Calculated properties

At the PBEsol level, tetragonal LaCuOSe in P4/nmm, no. 129 shows a lowest ω_opt(Γ) (< 0 if imaginary) of 57.43 1/cm, a mean electronic dielectric constant ε_∞ of 8.363 and an orientationally averaged refractive index in the long-wavelength limit of 2.892. At the PET-OMat-S (machine-learned potential) level, trigonal BiTaC2 in P3m1, no. 156 (remark: doubtful: it includes the strain energy of another functional's geometry) shows a heat of formation of 0.72 eV atom⁻¹. According to PBEsol, tetragonal La2ScAlO6 in I4/m, no. 87 has a heat of formation of -3.52 eV atom⁻¹. According to HSE06@PBE, trigonal ordered WSe0.5Te1.5 in P3m1, no. 156 (-2.4% biaxial strain parallel to (0001), zero out-of-plane strain) has a calculated E_gap of 1.01 eV. According to LDA, monoclinic SnGe2Te3 in Cm, no. 8 has a calculated minimum direct energy gap of 0.405 eV. At the LDA level, tetragonal AuCdSb3 in I4mm, no. 107 (remark: doubtful) shows a DOS near E_F (about ±0.2 eV) of 0.517 states/eV per atom. According to HSE06@PBE, monoclinic ordered Hf0.5Zr0.5S2 in P21/c, no. 14 has a calculated minimum direct energy gap of 1.355 eV. According to PET-MAD-S 1.6 (machine-learned potential), trigonal NaLiNb2O4 in P-3m1, no. 164 has a volume per atom of 10.2 Å3/atom. According to GW (G0W0@PBE), tetragonal ordered Hf0.5Ti0.5O2 in P4/mmm, no. 123 has a calculated E_gap of 2.72 eV. Experiment gives Hf0.5Ti0.5O2 (orthorhombic, Pbcn) an optical gap of 3.42 eV (film, as deposited, indirect allowed transition, XPS Hf:Ti 0.48:0.52, optical absorption). At the HSE06@PBE level, trigonal MgHgZn2S4 in P3m1, no. 156 ((0001)-plane biaxial strain: +1.2%) shows a calculated E_gap of 1.87 eV. According to r²SCAN, rock-salt InP (remark: doubtful: it includes the strain energy of another functional's geometry) has a ΔE relative to the ZB phase of 275.9 meV atom⁻¹. According to PBE, trigonal Ga5AlN6 in P31m, no. 157 (uniaxial strain ε = +1% along [11-20]) has an average transverse strain of -0.229 %. According to PET-MAD-S 1.6 (machine-learned potential), tetragonal ordered PbS0.5Se0.5 in P4/nmm, no. 129 ((001)-plane biaxial strain: -0.75%) has a strain-induced change in total energy of 1.357 meV atom⁻¹ and an average in-plane stress (tensile positive) of -1.052 GPa. At the PET-OMat-S (machine-learned potential) level, tetragonal ordered SnSe0.25Te0.75 in P4/mmm, no. 123 ((001)-plane biaxial strain: -1.5%) (remark: without LO-TO splitting) shows an ω_max(Γ) of 111 1/cm. According to PBE, rhombohedral Zn3InAlO6 in R3m, no. 160 (+1.5% [11-20] uniaxial strain, lateral dimensions fixed) has an electron band mass of 0.22 m0. According to MACE-MPA-0 (machine-learned potential), tetragonal ordered Sn0.5Si0.5Sb in P4/mmm, no. 123 has a lowest ω_opt(Γ) (< 0 if imaginary) of 25.56 1/cm. At the LDA level, wurtzite CuCl ((0001)-plane biaxial strain: +3%) shows a volume per atom of 18.6 Å3/atom. Experimentally, unstrained CuCl (P63mc) has a volume of 21.25 Å³/atom (diffraction). At the PBEsol level, tetragonal LuSi2NbO8 in I-4m2, no. 119 ((100)-plane biaxial strain: +1.2%) shows a strain-induced change in total energy of 4.648 meV atom⁻¹ and an average in-plane stress (tensile positive) of 6.030 GPa. According to LDA, tetragonal SnCdSeTe in P4/mmm, no. 123 has a heat of formation of -0.32 eV atom⁻¹. At the PBE level, orthorhombic GePN3 in Amm2, no. 38 shows an orientationally averaged effective hole mass (harmonic average) of 0.856 m0. According to PET-OMat-S (machine-learned potential), tetragonal MoAl2 in I4/mmm, no. 139 has a volume per atom of 15.4 Å3/atom. At the LDA level, alpha-CsSnI3 in Pm-3m shows a calculated minimum direct energy gap of 0.358 eV. According to PBEsol, cubic RuCoGa2 in Fm-3m, no. 225 (remark: doubtful) has a DOS near E_F (about ±0.2 eV) of 0.408 states/eV per atom. At the PBE level, trigonal NiZnInSb in P3m1, no. 156 shows a lattice parameter a of 4.242 Å, a c-axis length of 5.082 Å, a volumetric mass density of 7.560 g/cc and an average nearest-neighbor distance of 2.601 Å. At the r2SCAN+rVV10 level, trigonal Te in P3221 (+1.2% uniaxial strain along [0001]) shows a lowest ω_opt(Γ) (< 0 if imaginary) of 86.82 1/cm. According to MACE-MPA-0 (machine-learned potential), HfSn3Se8 in R-3m (remark: without LO-TO splitting) has an ω_max(Γ) of 190 1/cm. At the HSE06@PBE level, a 2D slab of Bi2S3 shows a VBM depth below vacuum of 6.88 eV. At the PBE level, tetragonal BaYCu2O5 in P4/mmm, no. 123 shows a heat of formation of -1.89 eV atom⁻¹. According to PBE, Pb4S3Se in Cmmm has a relative energy vs. I4/mmm ordering of -2.217 meV atom⁻¹. At the PBE level, tetragonal MgNb2O6 in P-421m, no. 113 shows a volume per atom of 11.8 Å3/atom. In the lab, MgNb2O6 (Pbcn) shows a volume of 11.31 Å³/atom (diffraction). According to PBE, Hg4SSeTe2 in P3m1 has a volume per atom of 32.8 Å3/atom. At the PET-OMat-S (machine-learned potential) level, SnPbGe2 in P-4m2 shows a volume per atom of 31.8 Å3/atom.